{"formula": "RuCo2Al3", "sg": "P4/mmm", "xc": "r2SCAN", "D(E) averaged from about 0.2 eV below to about 0.2 eV above E_F [states/eV per atom]": 0.327, "direction-averaged ω_p [eV]": 4.460, "ħω_p,ab [eV]": 4.713, "bare c-axis plasma frequency ω_p,c [eV]": 3.908, "ρ × λ (directional average) [10⁻¹⁶ Ω m²]": 14.13, "basal-plane ρλ [10⁻¹⁶ Ω m²]": 12.26}
{"formula": "In₂Ga₂N₃Sb", "sg": "R3m, No. 160", "case": "at p = 4 GPa", "xc": "LDA", "D(E) averaged from about 0.2 eV below to about 0.2 eV above E_F [states/eV per atom]": 0.159}
{"formula": "ZrPt2Zn", "sg": "P4/mmm", "xc": "r2SCAN+SOC", "D(E) averaged from about 0.2 eV below to about 0.2 eV above E_F [states/eV per atom]": 0.643, "Fermi-surface average of v_F [10⁵ m/s]": 3.792}
{"formula": "BaGa₄Ge₃", "sg": "P4/mmm, No. 123", "xc": "r2SCAN+SOC", "D(E) averaged from about 0.2 eV below to about 0.2 eV above E_F [states/eV per atom]": 0.299}
{"formula": "germanium(II) selenide", "sg": "R-3m, No. 166", "case": "+2.4% [1-100]/[11-20] shear strain", "xc": "rVV10", "remark": "without LO-TO splitting", "highest phonon wavenumber at q = 0 (without LO–TO splitting) [cm^-1]": 239, "experiment": "unstrained GeSe (gamma, hexagonal layered, P63mc): highest zone-centre phonon 269 cm⁻¹ (Raman spectroscopy)"}
{"formula": "SrMg₂SnSi", "sg": "I4mm, No. 107", "xc": "SCAN+rVV10", "remark": "doubtful", "D(E) averaged from about 0.2 eV below to about 0.2 eV above E_F [states/eV per atom]": 0.313}
{"formula": "carbon dioxide", "sg": "Pna2₁, No. 33", "xc": "PBEsol", "compression modulus [GPa]": 138, "experiment": "CO2 (Pa-3): bulk modulus 6.35 GPa (150 K, adiabatic)"}
{"formula": "TeSe₂", "sg": "C2, No. 5", "case": "biaxially strained by -0.75% in the (010) plane", "xc": "HSE06+D3(BJ)", "computed E_g [eV]": 1.24}
{"formula": "CsTlBa₂Br₆", "sg": "R3, No. 146", "xc": "LAK", "remark": "doubtful: it includes the strain energy of another functional's geometry", "formation enthalpy [eV/atom]": -2.24}
{"formula": "Sc3BiSe4Te2", "sg": "Cm", "xc": "rVV10", "mean atomic volume [Å³ per atom]": 28.0}
{"formula": "GaAl₇N₈", "sg": "Cmmm, No. 65", "xc": "PET-OMat-S (machine-learned potential)", "mean phonon thermal conductivity κ_ph at a temperature of 300 K [W/mK]": 25.25, "isotopically pure lattice thermal conductivity κ_pure at 300 K, averaged over x, y and z [W/mK]": 25.34}
{"formula": "Cd₂HgSe₃", "sg": "Cc, No. 9", "case": "biaxially strained by -1.5% in the (001) plane", "xc": "HSE06", "computed E_g (direct) [eV]": 0.929, "strain-induced change in total energy [meV atom⁻¹]": 3.904, "mean biaxial stress (tension positive) [GPa]": -1.346}
{"formula": "Ca3LaFe4C4", "sg": "I4mm", "xc": "PET-OMat-S (machine-learned potential)", "formation enthalpy [eV/atom]": -0.16}
{"formula": "1T-hafnium(IV) sulfide", "case": "at p = 2 GPa", "xc": "r2SCAN+D3(BJ)", "lowest zone-centre optic mode frequency (negative when imaginary) [cm^-1]": 164.8}
{"formula": "cadmium diarsenide", "sg": "I4₁22, No. 98", "xc": "PBEsol", "mean atomic volume [Å³ per atom]": 24.7}
{"formula": "FePt₂Ni", "sg": "Cmmm, No. 65", "xc": "optPBE-vdW", "mean atomic volume [Å³ per atom]": 13.9}